{"compound": "hafnium antimonide (Hf3Sb4)", "space_group": "I4/mmm", "method": "PET-OMAD-S (machine-learned potential)", "min. optical phonon freq. at Γ (imag. as negative) [cm^-1]": 57.16}
{"compound": "cesium strontium fluoride (Cs2SrF4)", "space_group": "I4/mmm", "method": "SevenNet-l3i5 (machine-learned potential)", "min. optical phonon freq. at Γ (imag. as negative) [cm^-1]": 28.61}
{"compound": "SiBi4Te7", "space_group": "P-3m1", "system": "at 8 GPa", "method": "rev-vdW-DF2", "atomic volume [Å³/atom]": 28.5}
{"compound": "Mg4Zn2S3Te3", "space_group": "P3m1", "system": "at 3 GPa", "method": "SOGGA", "orientationally averaged effective hole mass (harmonic average) [m0]": 0.375}
{"compound": "Ba5BiPO2", "space_group": "Cm", "method": "HSE", "heat of formation [eV/atom]": -1.75}
{"compound": "C2H6Cl2SO", "space_group": "P21", "system": "at 2 GPa", "method": "HSE06+D3(BJ)", "calculated energy gap [eV]": 3.72}
{"compound": "hafnium zirconium tin sulfide (Hf2ZrSnS8)", "space_group": "P1", "system": "ordered P1 structure", "method": "HSE06+D3(BJ)", "remark": "doubtful: it includes the strain energy of another functional's geometry", "E − E(C2/m ordering) [meV per atom]": 1.247}
{"compound": "calcium zirconium tin sulfide (Ca2ZrSnS6)", "space_group": "P2_1/c", "system": "under biaxial strain of +0.8% in the (001) plane", "method": "r²SCAN", "atomic volume [Å³/atom]": 22.5}
{"compound": "K3Tl3H4F2", "space_group": "C2", "method": "GGA-PBEsol", "min. optical phonon freq. at Γ (imag. as negative) [cm^-1]": -252.2}
{"compound": "lutetium bismuth oxide (Lu2BiO2)", "space_group": "I4/mmm", "system": "at 4 GPa", "method": "GGA-PBEsol", "DOS near EF (about ±0.2 eV) [states/eV per atom]": 0.109}
{"compound": "iridium aluminum oxide (IrAlO4)", "space_group": "I4_1md", "method": "r²SCAN", "atomic volume [Å³/atom]": 9.8}
{"compound": "CaYSe2", "space_group": "P63/mmc", "method": "AM05", "atomic volume [Å³/atom]": 24.4}
{"compound": "GeSi6C3", "space_group": "R3m", "system": "at 1.5 GPa", "method": "r²SCAN+rVV10", "remark": "doubtful: the cell's symmetry or starting geometry may have kept it from a lower structure", "DOS near EF (about ±0.2 eV) [states/eV per atom]": 0.278}
{"compound": "titanium tantalum cadmium carbide (Ti3TaCd2C2)", "space_group": "P3m1", "method": "LDA", "DOS near EF (about ±0.2 eV) [states/eV per atom]": 0.652}
{"compound": "C10H6Cl2N2S2", "space_group": "P-1", "method": "DD-RSH-CAM", "calculated min. direct gap [eV]": 4.911}
{"compound": "TaMo3Se6Te2", "space_group": "Cm", "method": "HSE06+D3(BJ)", "calculated energy gap [eV]": 0.00}
{"compound": "barium ruthenium mercury nitride (Ba2RuHgN)", "space_group": "P4/mmm", "method": "HSE", "bulk modulus [GPa]": 60}
{"compound": "titanium indium tin carbide (Ti4InSnC2)", "space_group": "P-6m2", "method": "PET-OMAD-S (machine-learned potential)", "atomic volume [Å³/atom]": 14.6}
{"compound": "Ti4Ru3Al", "space_group": "Pmmm", "method": "r²SCAN", "heat of formation [eV/atom]": -0.71}
{"compound": "RuCoNiCu2Al5", "space_group": "Amm2", "system": "-1.2% [001] uniaxial strain", "method": "GGA-PBEsol", "largest Co–ligand distance in the first coordination shell [Å]": 2.996, "average lateral strain [%]": 0.338}
{"compound": "Mg3Be2Se4Te", "space_group": "Imm2", "method": "HSE", "heat of formation [eV/atom]": -1.06}
{"compound": "D1a WNi4", "method": "r²SCAN", "DOS near EF (about ±0.2 eV) [states/eV per atom]": 0.873, "polycrystalline shear modulus in the Voigt-Reuss-Hill approximation [GPa]": 106.0, "Young's modulus (Voigt–Reuss–Hill average) [GPa]": 280.3, "elastic stiffness constant C11 [GPa]": 368.2, "elastic stiffness constant C12 [GPa]": 193.1, "elastic stiffness constant C13 [GPa]": 222.5, "experiment": "WNi4 (alloy, Fm-3m): Young's modulus = 253 GPa (film, nanoindentation)"}
{"compound": "titanium scandium bromide (TiScBr6)", "space_group": "R-3", "method": "optB88-vdW", "DOS near EF (about ±0.2 eV) [states/eV per atom]": 0.638, "spin polarization P close to the Fermi level [%]": 100, "maximum site-projected spin moment [μ_B]": 0.986}
{"compound": "SbBiTe3", "space_group": "C2/m", "method": "r²SCAN+D3(BJ)", "density ρ [g/cm3]": 6.935, "mean nearest-neighbour (NN) spacing [Å]": 2.968, "a [Å]": 15.26, "cell length b [Å]": 4.312, "c-axis lattice parameter [Å]": 10.43, "angle between the a and c axes of the conventional cell [deg]": 94.94}
{"compound": "ordered Rb0.8K0.2I", "space_group": "Immm", "method": "PET-OMat-S+D3(BJ) (machine-learned potential)", "remark": "without LO-TO splitting", "highest Γ-point phonon frequency [cm^-1]": 112}
{"compound": "barium strontium rhodium hydride (BaSrRhH5)", "space_group": "Imm2", "system": "+1.2% [100] uniaxial strain", "method": "GGA-PBEsol", "atomic volume [Å³/atom]": 14.7}
{"compound": "magnesium silver phosphide (MgAg5P)", "space_group": "P4/mmm", "method": "SevenNet-l3i5 (machine-learned potential)", "min. optical phonon freq. at Γ (imag. as negative) [cm^-1]": 59.54}
{"compound": "titanium vanadium chromium carbide (TiV2CrC4)", "space_group": "R3m", "method": "r²SCAN", "DOS near EF (about ±0.2 eV) [states/eV per atom]": 0.491}
{"compound": "Cd3MnS3Se", "space_group": "Amm2", "system": "under biaxial strain of -1% in the (001) plane", "method": "MS1", "maximum site-projected spin moment [μ_B]": 4.414}
{"compound": "lead cadmium tin sulfide (Pb2CdSn2S5)", "space_group": "R-3m", "system": "(0001) plane strained biaxially by +1%, remaining dimensions unchanged", "method": "GGA-PBEsol", "calculated energy gap [eV]": 0.15}
{"compound": "Y3PdNiCuIn3", "space_group": "P-6", "method": "HSE", "min. optical phonon freq. at Γ (imag. as negative) [cm^-1]": 84.80}
{"compound": "intermetallic La2Pd4GaAl3", "space_group": "P-4m2", "system": "-2.4% [001] uniaxial strain", "method": "r²SCAN+SOC", "DOS near EF (about ±0.2 eV) [states/eV per atom]": 0.572, "uniaxial stress σ (positive in tension) [GPa]": -1.325}